Computed values

Task: estimate the r²SCAN+rVV10 result for NaMgBO3 (space group C2/c).
Answer: volume 9.8 Å³/atom
Experimentally, it has a volume of 10.02 Å³/atom (295 K, diffraction).

Q: What does DFT-PBEsol give for SrMg2In2 (space group I4/mmm)?
A: The volume is 27.4 Å³/atom.

Q: What does HSE06+D3 give for TlHS (space group Cmc21, orthorhombic)?
A: The volume is 21.3 Å³/atom.

Q: What does DFT-PBE give for Sc4RuCu (space group I422, tetragonal)?
A: The volume is 20.0 Å³/atom.

Q: What does DFT-HSE06 give for Li2AgBi (space group F-43m, cubic)?
A: The volume is 19.6 Å³/atom.
As measured, it has a volume of 19.10 Å³/atom (diffraction).

Q: What does DFT-r2SCAN give for La3Rh4Ge16 (space group I4/mmm, tetragonal)?
A: The volume is 19.9 Å³/atom.

Task: estimate the DFT-r2SCAN result for KTl4F5 (space group I4/m, tetragonal).
Answer: volume 21.4 Å³/atom

Q: What does DFT-r2SCAN give for Ta2OsPtSn2 (space group I-42d, tetragonal)?
A: The volume is 20.1 Å³/atom.

Q: What does PBE0 give for CAS2 (CaAl2Si2O8) (space group P-3c1, trigonal)?
A: The volume is 12.9 Å³/atom.
Measurements on CaAl2Si2O8 (P-1) find a volume of 12.86 Å³/atom (diffraction).

Task: estimate the DFT-r2SCAN result for Rh2BeZn (space group P4/mmm, tetragonal).
Answer: volume 12.0 Å³/atom

Task: estimate the r²SCAN+rVV10 result for YCCl (space group P21/c, monoclinic).
Answer: volume 20.0 Å³/atom

Task: estimate the DFT-r2SCAN result for LuBi2O4I (space group P4/mmm, tetragonal).
Answer: volume 18.2 Å³/atom
In experiments on it, the volume is 17.89 Å³/atom (diffraction).